compound, symmetry, case, observed, theory, remark, result
(101̄0)-oriented MnNiTe₂ surface, No. 164, 3.5-Å-thick slab, -, PBE, -, E_vac − EF 4.57 eV
GaP, -, "(110) slab, approx. thickness 10 Å, Sb instead of the outermost P", -, PBE+D4, -, E_vac − EF 4.02 eV
(0 1 0)-oriented ZrGa2-type TiAl₂ surface, -, 6.0-Å-thick slab, -, WC, -, density of states within about 0.2 eV of the Fermi energy 0.430 states/eV per atom
(1 0 0)-oriented Pb₃Se₂Te surface, No. 71, 6.7-Å-thick slab, -, LAK, doubtful: it includes the strain energy of another functional's geometry, specific surface energy 0.48 J m-2
TlCl, No. 225, -, TlCl (Pm-3m): formation enthalpy -48.62 kcal/mol, LAK, doubtful: it includes the strain energy of another functional's geometry, E_form -1.37 eV/atom
ordered HfS₀.₅Se₁.₅, No. 164, "two-dimensional structure, 2 monolayers", -, r2SCAN+D3(BJ), -, cleavage energy Ecl 0.34 J m-2
FeSi-type PtGa, -, -, -, PBE, doubtful, density of states within about 0.4 eV of the Fermi energy 0.212 states/eV per atom
Ag₂NiSn, No. 31, -, -, PET-OMat-S (machine-learned potential), without LO-TO splitting, highest Γ-point phonon frequency 174 cm^-1
ordered PtS₀.₅Se₁.₅, No. 156, "iodine-on-selenium substitution (site 3 of 3), 8.33% I doping", -, LDA, -, density of states within about 0.4 eV of the Fermi energy 0.308 states/eV per atom
(1 0 0)-oriented BaZnAsF surface, No. 129, 4.2-Å-thick slab, -, PBEsol, -, specific surface energy 0.64 J m-2
Y₈Bi₃SbS₆, No. 187, -, -, PBEsol, -, E_form -1.49 eV/atom
MgCd₇S₄Te₂Se₂, No. 6, -, -, PBEsol, -, CBM effective mass 0.09 m0
(112̄0)-oriented PdCoOSe surface, No. 160, 7.9-Å-thick slab, -, PBE, -, specific surface energy 0.41 J m-2
(1 1 0)-oriented Ge surface, -, H-terminated 8.0 Å slab, -, PBEsol, -, ionization energy 4.42 eV
chalcopyrite CuInSe2, I-42d, "Zn substituting for In, 1 in 8", -, r2SCAN, -, length of lattice vector a 5.759 Å; unit-cell edge length c 11.65 Å; average distance from the dopant site to its 4 nearest neighbors 2.474 Å; ΔV_atom/V_atom -1.753 %
LiPF₆, No. 148, "neutral fluorine vacancy, +3% biaxial strain in the (0001) plane of the ordered structure, 32-atom supercell, referenced to the pure elements", -, MS2, doubtful: it includes the strain energy of another functional's geometry, defect formation energy 4.94 eV
NaCu7O4, C2/m, "neutral O vacancy (3-fold site), 24-atom cell", -, PBEsol, -, "avg. 1NN radial relaxation around the defect (+ outward, − inward) -0.184 Å; largest atomic shift in the host crystal 0.676 Å"
ScInSi₂O₇, No. 5, "antimony-on-silicon substitution, substitution level 1/6", -, PBEsol, -, total magnetic moment per cell 0.995 Bohr magnetons; maximum site-projected spin moment 0.203 Bohr magnetons
(1 1 0)-oriented cubic InN surface, -, 8.9-Å-thick slab, InN (P63mc): electron affinity 5.8 eV, r2SCAN, -, E_vac − E_CBM 4.72 eV
(0 0 1)-oriented HfTi₂V₂N₅ surface, No. 71, 15.0-Å-thick slab, -, PBEsol, -, calculated Eg 0.00 eV
MgZn2O3, P3m1, -, "MgZn2O3 (alloy, P63mc): band gap 3.99 eV (film, optical transmission)", PBE0@PBE, -, calculated largest Eg near the Fermi energy 3.658 eV; calculated gap between the highest occupied and lowest unoccupied levels 3.658 eV
SiGe₃N₄O₂, No. 1, -, -, PBE, -, calculated Eg 2.97 eV
LiIn2, P-3m1, -, -, PET-OMat-S (machine-learned potential), -, atomic volume 23.5 Å^3/atom
CdCl2-type NiCl₂, -, -, ordered moment 2.11 μB (for Ni), LDA, -, maximum site-projected spin moment 1.410 Bohr magnetons
3R-NbSe₂, No. 160, "two-dimensional structure, 2 monolayers", "bulk NbSe2 (trigonal prismatic polymorph): band gap 0 eV (a metal, no gap)", PBEsol, -, calculated Eg 0.00 eV
HfTiO4, I-4m2, "(100) surface, 7.8 Å film", -, PBEsol, -, calculated minimum direct band gap 3.305 eV
B2 CoFe, -, "neutral cobalt vacancy, calculated in a cell of 32 atoms", -, PBE, -, total magnetic moment per cell 71.69 Bohr magnetons; maximum site-projected spin moment 2.891 Bohr magnetons
TiSi₂O₆, No. 5, "phosphorus-on-oxygen substitution (site 3 of 3), substitution level 1/24", -, BLYP, -, total magnetic moment per cell 1 Bohr magnetons; maximum site-projected spin moment 0.358 Bohr magnetons
(112̄0)-oriented PbSb2O6-type CaSb₂O₆ surface, -, 5.3-Å-thick slab, -, r2SCAN, -, E_vac − E_CBM 5.29 eV
ST12 Si, -, -, Si (Fd-3m): volume 20.02 Å³/atom (diffraction), r2SCAN, -, atomic volume 18.4 Å^3/atom
(0 1 0)-oriented Ni₃Te₂ surface, No. 11, 11.5-Å-thick slab, -, r2SCAN, -, specific surface energy 0.84 J m-2
gamma-InSe, No. 160, "cadmium-on-indium substitution (site 1 of 2), substitution level 1/14", -, PBE+D3(BJ), -, ΔE_sub 0.68 eV